When the (11-20) surface of LaAlWO6 (space group P312) (10.1 Å film) is calculated with HISS+SOC, the calculated lowest direct band-gap energy E_dir is 5.052 eV.

When tetragonal Ga5As3Sb2 (space group I-4m2) is calculated with HSE06, the calculated lowest direct band-gap energy E_dir is 0.686 eV. When GaAs0.6Sb0.4 (alloy, F-43m) is measured, the band gap is 0.95 eV (298 K, E0 transition; flash-evaporated films and bulk samples, optical measurement).

When a two-dimensional (2D) nanosheet of monoclinic Sb4SSeTe4 (space group Cm) (2-layer slab) is calculated with HSE06@PBE, the calculated lowest direct band-gap energy E_dir is 0.688 eV.

When the (100) surface of MgZnO2 (space group Pmma) (10.6 Å film) is calculated with PBEsol, the calculated lowest direct band-gap energy E_dir is 2.399 eV. When MgZnO2 (alloy, P63mc) is measured, the band gap is 4.5 eV (film).